Computed values

Compound; Symmetry; System; measured; Method; Remark; Result
Ba7Ca16CdBr48 (barium calcium cadmium bromide); P31m, trigonal; -; -; r2SCAN0; -; atomic volume 37 A^3/atom
Zr2CuSb3; P21/m; no spin; Zr2CuSb3 (P-4m2): volume 22.51 Å³/atom (diffraction); DFT (r2SCAN); -; atomic volume 23 A^3/atom
TlBiMn2O6 (thallium bismuth manganese oxide); R3, rhombohedral; -; -; r2SCAN+rVV10; -; net magnetic moment μ 0.0 μB/atom
Sn3O2Br2; P21/m; -; -; hybrid DFT (HSE06); -; "calculated minimum direct band gap 0.92 eV; calculated band gap with SOC 0.85 eV"
Ce3(PO4)4; P-1; -; -; r2SCAN+U; -; calculated minimum direct band gap 1.19 eV
intermetallic NaPtIn2; Fm-3m, cubic; -; -; r2SCAN+rVV10; -; heat of formation -0.4 eV/atom
(0 0 1) intermetallic MnCo4Al5 surface; P4/mmm, tetragonal; -; -; DFT (r2SCAN); -; surface formation energy 1.9 J/m2
CuMn2O4 (copper manganite); Imma, orthorhombic; -; -; r2SCAN+U; -; "largest atomic magnetic moment 3.49 μ_B; absolute DOS spin polarization at E_F 100 %; FM stabilisation energy against the most favourable competing order 10 meV per magnetic atom"
In2Ga13RhO24 (indium gallium rhodium oxide); P1, triclinic; wavelength: 405, thickness: 1000, diameter: 30, bias: 2, gap: own, bands: semilocal; -; r2SCANh, with r2SCAN's spin-orbit correction; -; calculated energy gap of the photodiode's absorbing layer 2.70 eV
Ba3Sr(O2)4; R-3; -; -; r2SCAN+rVV10; -; "density 4.89 g/cc; formation energy with respect to competing phases 176 meV/atom; cohesive energy per atom 4.61 eV/atom"
Sr5V3O13; P-3; -; -; r2SCAN+U; -; heat of formation -3.0 eV/atom
AlTaO4 (aluminum tantalate); P2/c, monoclinic; (0 1 0) face; -; DFT (r2SCAN); -; surface formation energy 1.2 J/m2
CsNb3Sb3; P-3m1; -; -; r2SCAN+rVV10; -; "density 6.81 g/cc; formation energy with respect to competing phases 4 meV/atom; cohesive energy per atom 4.66 eV/atom; total density of states (TDOS) at E_F 0.62 per eV per atom"
Nb2AuC (niobium gold carbide); R-3m, rhombohedral; (0001) face; -; DFT (r2SCAN); -; adsorption energy of the undissociated H2O molecule with the r²SCAN meta-GGA -0.27 eV
Rb2ZnSiSe4; I-42m, tetragonal; -; -; r2SCAN+rVV10; -; "average surface energy of the equilibrium crystal shape 0.35 J/m2; Wulff area fraction of the main facet family 45 %; flatness of the Wulff polyhedron 1; degree of elongation of the equilibrium particle shape 1.66; sphericity (Wulff construction) 0.90; E_f of a 5 nm nanoparticle -0.961 eV/atom"
NdLuO3; Pnma; (100) surface; -; DFT (r2SCAN); "about 0.4 eV more on a face of like energy; 4f levels left out"; "semilocal electron affinity χ = E_vac − E_C 0.67 eV; ionization potential (semilocal DFT) 5.70 eV"
(1 0 0) intermetallic TaFeSn surface; F-43m, cubic; -; -; DFT (r2SCAN); -; WF 3.6 eV
TiTe2; P-3c1; -; -; r2SCAN+rVV10; -; area-normalized exfoliation energy 17.1 meV Å⁻²
Ti25N26; R-3m; -; -; DFT (r2SCAN); -; atomic volume 9 A^3/atom
Li3(CO3)(OH); P-1, triclinic; -; -; HSE06+D3; -; atomic volume 9 A^3/atom
Na2ZnF4 (sodium zinc fluoride); Fd-3m, cubic; -; -; DFT (r2SCAN); -; heat of formation -2.8 eV/atom
mullite-type Bi2Fe4O9; -; -; "density 6.51 g/cm³ (orthorhombic, ceramic); Bi2Fe4O9 (Pbam): smallest direct gap 2.8 eV (film, optical)"; hybrid DFT (HSE06); -; "calculated minimum direct band gap 3.60 eV; density 6.36 g/cc; formation energy with respect to competing phases -17 meV/atom"
In (indium); Pmmm, orthorhombic; -; In (I4/mmm): mean surface energy 0.63 J/m² (generally measured just below the melting point); r2SCAN+rVV10; -; "average surface energy of the equilibrium crystal shape 0.43 J/m2; Wulff area fraction of the main facet family 34 %; flatness of the Wulff polyhedron 1.5; degree of elongation of the equilibrium particle shape 1.12; E_f of a 5 nm nanoparticle 0.129 eV/atom"
(H3O)Ti2O3(HF)F3·2H2O; P21, monoclinic; spin polarization neglected; -; r2SCAN+rVV10; -; "density 2.46 g/cc; cohesive energy per atom 4.46 eV/atom"